Simulation summary

Compound; Symmetry; System; Theory; Remark; Result; expt.
TiAs2S6; R3; +1.5% biaxial strain in the (0001) plane; HSE06+D3; -; strain normal to the (0001) plane -0.046 %; -
SrGe2Bi; P4/mmm; -; DFT (r2SCAN); -; calculated band gap 0.00 eV; -
TiFe4Au; F-43m; -; r²SCAN+rVV10; doubtful; volume 13.3 Å³ per atom; -
Na4Be4AsP3; Imm2; -; hybrid DFT (HSE06); doubtful; mean electron effective mass 0.53 electron masses; -
Li2SrCaBi2; P-3m1; -; DFT (LDA); -; calculated band gap 0.34 eV; -
Zr3SeTe5; P3m1; -1.6% biaxial strain in the (0001) plane; rVV10; without LO-TO splitting; highest zone-center phonon frequency 225 cm⁻¹; -
YSc3In2N6; P3m1; +4.5% biaxial strain in the (10-10) plane; DFT (r2SCAN); -; lowest optical phonon at the zone centre (negative if imaginary) 51.67 cm⁻¹; -
La6MnZnN2; I4/mmm; -; hybrid DFT (HSE06); -; net magnetic moment 0.21 μB per atom; -
rock-salt ZrN; Fm-3m; -2.4% uniaxial strain along [001]; DFT-PBEsol; -; "resistivity from phonons at 300 K (in the basal plane) 11.78 μΩ cm; resistivity from phonons at 300 K (along c) 8.925 μΩ cm; electron-phonon coupling constant λ 0.684; electrons' mean free path at 300 K 6.338 nm"; "unstrained ZrN (Fm-3m): electron–phonon coupling constant 0.627 (by McMillan's formula from the critical temperature); unstrained ZrN (NaCl type, Fm-3m): resistivity 13.6 μΩ cm (298 K); unstrained ZrN (rock-salt, Fm-3m): resistivity 13.6 μΩ cm (bulk, approximate)"
AlN; F-43m; +1.2% shear strain between [001] and [110]; BEEF-vdW; -; lowest optical phonon at the zone centre (negative if imaginary) 634.5 cm⁻¹; -
W2IrCu; Fmmm; -; hybrid DFT (HSE06); -; density of states within about 0.4 eV of the Fermi level 0.668 states/eV per atom; -
VSnO4; I41md; -; vdW-DF-cx; doubtful: the cell and its end members may not have kept one structure; energy of mixing from SnO2 and VO2 in the P42/mnm structure 73.42 meV/atom; -
MgCdZnTe2Se; C2; -; PET-MAD-S 1.6 (machine-learned potential); -; bulk modulus 43 GPa; -
InAlBAs3; P3m1; -; hybrid DFT (HSE06); without LO-TO splitting; highest zone-center phonon frequency 640 cm⁻¹; -
Rb4AuI2Cl; P2/m; -; DFT (r2SCAN); -; "density 3.852 g/cm³; mean distance to the nearest neighbour 3.478 Å; lattice constant a 8.683 Å; lattice constant b 5.008 Å; lattice constant c 8.702 Å; β of the conventional cell 109.4 °"; -
HgAlSBr; P3m1; -; HSE06+D3; -; calculated band gap 2.08 eV; -
CsNaMg2SbAs; Imm2; -; DFT-PBEsol; -; bulk modulus 19 GPa; -
h-BN; P63/mmc; -; DFT (LDA); -; volume 8.5 Å³ per atom; volume 9.04 Å³/atom (diffraction)
ordered Cd0.25Mg0.75Te; Pmm2; -; DFT (r2SCAN); -; "lattice constant a 4.596 Å; lattice constant b 9.177 Å; lattice constant c 6.476 Å; density 4.230 g/cm³; mean distance to the nearest neighbour 2.803 Å"; -
MgSbAs; I212121; -; DFT-PBEsol; -; bulk modulus 33 GPa; -
CuAu3Sb8; C2/m; -; DFT (r2SCAN); -; volume 25.6 Å³ per atom; -
Pd5SiP; P4/mmm; -; PET-OMat-S (machine-learned potential); -; formation energy -0.48 eV per atom; -
Cs2ThCl4IBr; Cm; -; hybrid DFT (HSE06); doubtful: it includes the strain energy of another functional's geometry; energy of mixing from Cs2ThCl4Br2 and Cs2ThCl4I2 in the C2/m structure 2.665 meV/atom; -
MgZnAsI; R-3m; -; rVV10; -; lowest optical phonon at the zone centre (negative if imaginary) 26.77 cm⁻¹; -